DFT results

With PBE+D3(BJ), we obtain for ordered W₀.₇₅Mo₀.₂₅Se₁.₅Te₀.₅ [P3m1] ((0001)-plane biaxial strain: +0.75%) a hole effective mass (harmonic mean over directions) of 0.898 m_e, an E_strained − E_unstrained of 1.433 meV atom⁻¹ and an average in-plane stress (σxx + σyy)/2 (tensile > 0) of 1.532 GPa.
Calculations on CdIn2S4 [Fd-3m] with DFT-LDA yield a conduction-band effective mass of 0.11 m_e. When it is measured, the electron mass is 0.19 m_e (single crystal, density-of-states mass from Seebeck and Hall measurements).
Calculations on HfNbGa₄ [Pmmm] (with the lattice vectors of HfVGa₄) with GGA-PBE yield a calculated band gap of 0.00 eV.
Calculations on K₃Au₃Sb₂ [R-3m] ([0001] axis strained by +1.5%, remaining dimensions unchanged) with GGA-PBE (remark: without LO-TO splitting) yield a highest optical phonon frequency at Γ of 177 cm⁻¹.